DFT results

With r2SCAN, we obtain for EuOs4Al2Si2 (space group I4/mmm) a volume of 16 Å³/atom. Calculations on GdPtAl2 (space group Cmcm) with r2SCAN yield a volume of 19 Å³/atom. Calculations on CoFe$_3$P$_2$ (space group Pmc2$_1$, orthorhombic) with PBE yield a volume of 11 Å³/atom. Calculations on C$_2$HfW (space group P6$_3$/mmc, hexagonal) with r2SCAN yield a volume of 11 Å³/atom. Calculations on AlTe$_2$Tl (space group P2$_1$/c, monoclinic) with r2SCAN+rVV10 yield a volume of 32 Å³/atom. With r2SCAN+U, we obtain for AsCr$_2$LiO$_6$ (space group R3, rhombohedral) a volume of 9 Å³/atom. Calculations on FeS$_2$ (space group R-3m, rhombohedral) (non-spin-polarized) with PBE yield a volume of 15 Å³/atom. In the lab, FeS2 (Pa-3) shows a volume of 13.25 Å³/atom (295 K, diffraction). Calculations on Ba$_2$H$_4$Ru (space group I4/mmm, tetragonal) with r2SCAN yield a volume of 18 Å³/atom. With r2SCAN+rVV10, we obtain for BrI$_2$Pd (space group Fddd, orthorhombic) a volume of 30 Å³/atom. Calculations on Be2B2O5 (space group C2/c) with PBE yield a volume of 10 Å³/atom. With r2SCAN+rVV10, we obtain for Cl$_3$H$_3$O (space group R3m, rhombohedral) a volume of 22 Å³/atom. With HSE06, we obtain for BaS$_6$Th (space group Pm-3, cubic) a volume of 22 Å³/atom. Calculations on Co$_2$O$_7$Rb$_5$ (space group Fmm2, orthorhombic) with r2SCAN+U yield a volume of 22 Å³/atom. Calculations on O$_6$WY$_2$ (space group P2$_1$, monoclinic) with PBE yield a volume of 14 Å³/atom. In the lab, O6WY2 (P212121) shows a volume of 13.01 Å³/atom (diffraction). Calculations on CuHfKSe$_3$ (space group Cmcm, orthorhombic) with PBE yield a volume of 25 Å³/atom. Calculations on LaGa2Ge2 (space group P-3m1) with r2SCAN yield a volume of 23 Å³/atom.